Simulation summary

monoclinic Sc2AlInSi4O14 (C2, no. 5) was studied in DFT (PBEsol), where its directional harmonic mean hole mass ⟨1/m_h*⟩⁻¹ equals 2.665 m₀, its G_VRH equals 57.09 GPa, its aggregate Young's modulus Y (VRH) equals 153.5 GPa, its largest normal-mode wavenumber at the simulation cell's Brillouin-zone center equals 1106 cm⁻¹, its ΔE_mix vs. C2 ScInSi2O7 and C2 ScAlSi2O7 equals 13.14 meV/atom and its ν (Hill average) equals 0.345.
Within r²SCAN+D3(BJ), a (010)-oriented surface of orthorhombic ordered Ge0.75Si0.25 (Imm2, no. 44) (H-capped slab of thickness 13.1 Å) is found to have an IP of 4.4 eV.
Within DFT (PBE), rhombohedral scandium indium aluminum oxide ScInAl2O6 (R3, no. 146) is found to have a cell volume per atom of 10 Å³/atom.
A (110)-oriented surface of cubic vanadium nickel phosphide VNiP (F-43m, no. 216) (film thickness 3.8 Å) was studied in DFT (PBEsol) (remark: doubtful), where its IP equals 4.7 eV.
Within MACE-MPA-0 (machine-learned potential), orthorhombic NbW2Mo2 intermetallic (Fmmm, no. 69) is found to have a bulk modulus K of 311 GPa.
monoclinic MnC2O6 (P21/c, no. 14) was studied in PBE+D3(BJ), where its maximum local spin moment equals 2.894 μ_B.
cubic barium zirconium titanium oxide Ba2ZrTiO6 (Fm-3m, no. 225) was studied in DFT (PBEsol), where its Debye temperature from elastic constants equals 574.5 K.
A sheet of CdI2 (R-3m) (2 layers) was studied in PBE+D3(BJ), where its mean nearest-neighbour distance equals 3.003 Å, its distance between the outermost atomic planes equals 10.34 Å and its avg. interlayer spacing equals 6.864 Å.
Within PBE+D3(BJ), a neutral silicon-on-germanium antisite in monoclinic ordered Ge0.5Si0.5O2 (P21/c, no. 14) (36-atom simulation cell, with respect to the elemental phases) (remark: doubtful: it includes the strain energy of another functional's geometry) is found to have a formation energy E_f of -3.1 eV.
Within DFT (PBEsol), a neutral missing germanium atom in orthorhombic TiSnGe2O8 (Cmmm, no. 65) (24 atoms/cell) is found to have a mean outward NN displacement Δr around the defect of 0.164 Å and a max. displacement of host atoms of 0.423 Å.
hexagonal indium gallium bismuth iodide InGaBiI (P63mc, no. 186) was studied in MACE-MPA-0 (machine-learned potential), where its cell volume per atom equals 39 Å³/atom.
trigonal indium gallium aluminum phosphide InGaAl4P6 (P3m1, no. 156) was studied in DFT-LDA (remark: doubtful: the cell and its end members may not have kept one structure), where its ΔE_mix vs. P3m1 GaAl2P3 and P3m1 InAl2P3 equals 3.887 meV/atom.
Within rigid-ion Morse (force field), monoclinic Li2ZnSi2O6 (P2, no. 3) is found to have a largest normal-mode wavenumber at the simulation cell's Brillouin-zone center of 1043 cm⁻¹.
Within MACE-MPA-0 (machine-learned potential), HfTiO4 (P21/c) is found to have a cell volume per atom of 12 Å³/atom.
monoclinic indium gallium selenide InGa5Se6 (Cm, no. 8) was studied in DFT-LDA (remark: doubtful: it includes the strain energy of another functional's geometry), where its formation energy per atom equals -0.5 eV/atom.
O substituting for N (site 3 of 3) in Ga2Al2N3P (Pm) (1 in 12) was studied in r2SCAN meta-GGA, where its ΔE_sub equals -1.3 eV.
A (010)-oriented surface of monoclinic BiSbSTe2 (Pm, no. 6) (film thickness 14.7 Å) was studied in DFT-LDA, where its computed VBM–CBM gap equals 0.4 eV.
monoclinic HfSnGeSiO8 (C2, no. 5) was studied in DFT (PBEsol), where its avg. distance from Sn to its 4 NNs equals 1.940 Å and its avg. distance from Hf to its 4 NNs equals 1.934 Å.
The (11-20) surface of SrCdF4 (R-3m) (5.9 Å film) was studied in DFT-LDA, where its surface formation energy equals 0.8 J/m2.
Within DFT (PBEsol), a (010)-oriented surface of orthorhombic RhWO2S2 (Cmmm, no. 65) (film thickness 4.0 Å) is found to have a surface formation energy of 1.5 J/m2.
Within DFT (PBEsol), a thin (100)-oriented layer of lithium vanadium oxyfluoride (film thickness ~9 Å, plane indexed on the ordered lattice, Mn replacing the outermost V atoms) is found to have a work function Φ of 4.1 eV.
Within DFT-LDA, a (010)-oriented surface of orthorhombic MnFe2Co2 intermetallic (Imm2, no. 44) (film thickness 3.5 Å) is found to have a magnetization M of 2.4 Bohr magnetons per atom.
Within DFT (PBEsol), GeSi3C (Cm) is found to have a cell volume per atom of 16 Å³/atom.
Within DFT (PBE), a (11-20)-oriented surface of trigonal ordered Cd0.5Zn0.5Se (P3m1, no. 156) (film thickness 8.4 Å) is found to have a computed minimum direct energy gap of 1.720 eV. In the lab, bulk Cd0.5Zn0.5Se (alloy, F-43m) shows a band gap of 2.1 eV (experimental value quoted from Adachi's 2009 compilation).
Within DFT (PBEsol), a (100)-oriented surface of tetragonal iron trigallide (P42/mnm, no. 136) (film thickness 15.4 Å) (remark: doubtful) is found to have a surface formation energy of 2.1 J/m2.
Within PET-OMat-S (machine-learned potential), a neutral missing zinc atom (site 1 of 2) in monoclinic magnesium cadmium zinc telluride MgCd2Zn2Te5 (Cm, no. 8) (30-atom simulation cell, with respect to the elemental phases) is found to have a formation energy E_f of 2.2 eV.
orthorhombic PdNiGeSi (Pmm2, no. 25) was studied in DFT (PBEsol), where its formation energy per atom equals -0.4 eV/atom.
tetragonal ordered Sn0.125Si0.25Ge0.625 (P-42m, no. 111) was studied in PET-MAD-S 1.6 (machine-learned potential), where its ΔE_mix vs. P-43m Si3Ge5 and P-43m Sn3Ge5 equals 30.35 meV/atom.
Within PBE+D3(BJ), a 2D slab of monoclinic platinum palladium sulfide PtPdS4 (P2/m, no. 10) (2-layer stack) is found to have a computed VBM–CBM gap of 0.2 eV.
A (100)-oriented surface of tetragonal lithium magnesium zirconium oxide Li2MgZrO4 (I-4m2, no. 119) (film thickness 8.4 Å) was studied in r2SCAN meta-GGA, where its computed minimum direct energy gap equals 4.360 eV.
Within SevenNet-0 (machine-learned potential), a neutral Ge-on-Sn antisite in SnSiGe2 (P-4m2) (32-atom cell, from the pure elements) is found to have a formation energy E_f of -0.1 eV.
Within DFT-LDA, In substituting for Ti in TiPtS4 (P-3m1) (1 in 4) is found to have an electronic density of states near the Fermi level (within about 0.4 eV) of 0.193 states/eV per atom.